Simulation summary

Q: What does PBE give for rock-salt SiC (space group Fm3̄m)?
A: The volume is 8.3 Å3/atom.
In experiments on SiC (R3m), the volume is 10.35 Å³/atom (diffraction).

Task: estimate the SCAN result for pyrite-type HAlO₂ (+0.8% strain applied along the [001] axis).
Answer: volume 6.7 Å3/atom
Measurements on unstrained HAlO2 (Pnma) find a volume of 7.38 Å³/atom (diffraction).